DFT results

| compound | symmetry | case | theory | remark | result | observed |
|---|---|---|---|---|---|---|
| CsOH | Cmc2_1 | - | PBE+D3 | - | heat of formation -1.37 eV/atom | CsOH (α): formation enthalpy -416.7 kJ/mol (298 K) |
| skutterudite CeFe4P12 | - | - | r2SCAN+rVV10 | - | lattice parameter a 7.745 Å | a = 7.792 Å (filled skutterudite, X-ray diffraction) |
| α-Li2IrO3 | C2/m | - | B3LYP | - | bulk modulus B0 125 GPa | bulk modulus 106 GPa (single crystal, synchrotron single-crystal XRD to 3.8 GPa) |
| Na2ZnGe2Se6 | I4/mcm | on the r2SCAN+rVV10 structure | DD-r2SCANH with spin-orbit coupling | - | computed direct band gap 2.80 eV | - |
| beta-Bi2Mo2O9 | - | - | B3LYP | - | cell volume per atom 15.8 Å³/atom | volume 14.81 Å³/atom (diffraction) |
| LuMnO3 | P6_3cm | - | DFT-PBE | - | single-crystal elastic constant C33 327 GPa; single-crystal elastic constant C44 93.6 GPa; single-crystal elastic constant C66 55.0 GPa | - |
| CdSb | Pbca | - | vdW-DF-cx | - | computed E_gap 0.00 eV | band gap 0.45 eV (300 K, quoted from Ermanis and Miller) |
| BiCu3S3 | P2_12_12_1 | - | r2SCAN+rVV10 | without LO-TO splitting | highest Γ-point phonon frequency 357 1/cm | BiCu3S3 (P212121): highest zone-centre phonon 331 cm⁻¹ (film, Raman) |
| α-SnO | P4/nmm | - | BEEF-vdW | - | computed direct band gap 1.97 eV | smallest direct gap 2.27 eV |
| schreibersite (Fe3P) | - | - | DFT-r2SCAN | - | lattice parameter a 9.109 Å; lattice parameter c 4.372 Å | a = 9.104, c = 4.463 Å (tetragonal Ni3P-type, powder, 300 K, X-ray diffraction) |
| ferroelectric NaNO2 | - | - | HSEsol | without LO-TO splitting | highest Γ-point phonon frequency 1445 1/cm | highest zone-centre phonon 1327 cm⁻¹ (powder, Raman) |
| K2SiO3 | P21/c | - | HSEsol | - | lattice parameter a 6.216 Å; unit-cell edge length b 12.709 Å; lattice parameter c 15.616 Å; beta 107.19 degrees | - |
| orthorhombic BaI2 | Pnma | - | vdW-DF3-opt2 | - | heat of formation -1.87 eV/atom | formation enthalpy -605 kJ/mol, or -2.09 eV/atom (298 K) |
| perovskite KNiF3 | - | - | revPBE+D3 | - | shear modulus (isotropic average) 39.0 GPa; orientation-averaged Young's modulus 99.0 GPa; Poisson's ratio of a randomly oriented polycrystal 0.270; single-crystal elastic constant C11 136 GPa; single-crystal elastic constant C12 39.9 GPa; single-crystal elastic constant C13 39.9 GPa | shear modulus 45.6 GPa (VRH average of elastic constants of Rousseau et al.), Poisson's ratio 0.273 (perovskite, 298 K, Hill average of measured single-crystal constants, ultrasonic pulse) |
| Ca12Al14O33 | I-4 | - | LAK | without LO-TO splitting | highest Γ-point phonon frequency 938 1/cm | - |
| Sm-211 (BaSm2CuO5) | - | - | BLYP | in its own antiferromagnetic order; 4f moments left out | magnetic moment 0.00 μB/atom | - |
| gamma-InSe | R3m | - | revPBE | it relaxed far from the starting structure | heat of formation -0.53 eV/atom | formation enthalpy -118 kJ/mol (at 298 K) |
| strontium hexaferrite (SrFe12O19) | - | - | PBE0 | - | cell volume per atom 10.8 Å³/atom | volume 10.81 Å³/atom (293 K, diffraction) |
| Sr(N3)2 | Fddd | - | HSE06+D3 | - | computed direct band gap 5.05 eV | - |
| Bi2Hg3S2Cl8 | C2/m | - | LAK | - | computed direct band gap 3.42 eV | optical gap 3.26 eV (at an unstated temperature, by optical measurement) |
| thenardite-type Cd2SiO4 | - | - | r2SCAN+rVV10 | - | computed E_gap 2.17 eV | - |
| B19 TiPd | - | - | vdW-DF-cx | - | cell volume per atom 15.2 Å³/atom | TiPd (Pm-3m): volume 16.08 Å³/atom (diffraction) |
| α-SnSe | Pnma | - | r2SCAN+D3 | - | εs 29.4 | static permittivity 45 (orthorhombic, distorted NaCl) |
| rocksalt NiO | - | - | HSEsol | - | cell volume per atom 8.8 Å³/atom | volume 9.11 Å³/atom (diffraction) |